DFT results

RbBiGeS4 [P21/c, #14], on the r2SCAN+rVV10 structure
functional: G0W0 and the Bethe-Salpeter equation, for the lowest exciton, which may be dark or indirect
remark: estimated for the indirect exciton, with the direct one at 2.81 eV
calculated optical bandgap: 2.70 eV
measured: RbBiGeS4 (monoclinic): band gap 2.23 eV

altaite (lead telluride), on the r2SCAN+rVV10 structure
functional: G0W0 and the Wannier-Mott model, for the lowest exciton, which may be dark or indirect
remark: with the binding by the Wannier–Mott model
calculated optical bandgap: 1.24 eV
measured: band gap 0.32 eV (direct)

cesium antimony iodide [P-3m1, #164], on the r2SCAN+rVV10 structure
functional: G0W0 and the Wannier-Mott model, for the lowest exciton, which may be dark or indirect
remark: with the binding by the Wannier–Mott model
calculated optical bandgap: 2.28 eV
measured: band gap 2.05 eV (layered perovskite)

Sr2ZnSn2OS6 [P-421m], on the r2SCAN structure
functional: G0W0 and the Wannier-Mott model, for the lowest exciton, which may be dark or indirect
remark: with the binding by the Wannier–Mott model
calculated optical bandgap: 3.66 eV
measured: band gap 3.52 eV (tetragonal)

Tl2Hg3Se4 [C2/c, #15], on the r2SCAN+rVV10 structure
functional: r2SCAN+rVV10 with independent particles and HSE06's gap, where absorption reaches 1 per μm
remark: by direct transitions alone, 0.38 eV above the indirect gap
calculated optical bandgap: 2.15 eV
measured: optical gap 1.57 eV (at an unstated temperature)

CsInTe2 [C2/c, #15], on the r2SCAN+rVV10 structure
functional: G0W0 and the Wannier-Mott model, for the lowest exciton, which may be dark or indirect
remark: with the binding by the Wannier–Mott model
calculated optical bandgap: 2.73 eV
measured: CsInTe2 (I4/mcm): band gap 2.16 eV

Ca10Ge16B6O51 [Pba2, #32], on the r2SCAN structure
functional: r2SCAN with independent particles and HSE06's gap, where absorption reaches 1 per μm
remark: by direct transitions alone, 0.47 eV above the indirect gap
calculated optical bandgap: 5.43 eV

Ba3Ta2Se9 [P21/c], on the r2SCAN+rVV10 structure
functional: G0W0 and the Wannier-Mott model, for the lowest exciton, which may be dark or indirect
remark: with the binding by the Wannier–Mott model
calculated optical bandgap: 2.19 eV
measured: band gap 1.6 eV (monoclinic Ba3TM2Se9 type, powder, 298 K, UV-vis diffuse reflectance)